Computed values

| formula | symmetry | case | method | remark | result | experimental value |
|---|---|---|---|---|---|---|
| hcp Mg | - | - | r²SCAN | doubtful | average electron speed at the Fermi level 9.245 10⁵ m/s | - |
| L21 AlFeCo2 | - | - | GGA-PBE | - | average electron speed at the Fermi level 6.424 10⁵ m/s; largest single-site spin moment (m_max) 2.742 μB | CoFe0.5Al0.5 (Pm-3m): ordered moment 2.68 μB (film, 10 nm, for Fe, 300 K, XMCD sum rules) |
| GaAlNBi | Pmm2 | - | PBE+D3(BJ) | doubtful | average electron speed at the Fermi level 7.222 10⁵ m/s | - |
| GaAl | P4/mmm | at 6 GPa | rVV10 | - | average electron speed at the Fermi level 14.91 10⁵ m/s | - |
| hcp Ir | - | - | GGA-PBEsol | doubtful | average electron speed at the Fermi level 5.362 10⁵ m/s | - |
| ZnCu2Ni | P4/mmm | - | DFT-LDA | doubtful | average electron speed at the Fermi level 6.535 10⁵ m/s | - |
| Ga2Cu | P4/mmm | - | WC | doubtful | average electron speed at the Fermi level 10.63 10⁵ m/s | - |
| WTiN2 | P-6m2 | under biaxial strain of -1% in the (0001) plane | GGA-PBE | - | average electron speed at the Fermi level 2.228 10⁵ m/s; strain energy 4.354 meV atom⁻¹; direction-averaged in-plane stress σ_ip (positive for tension) -7.448 GPa | - |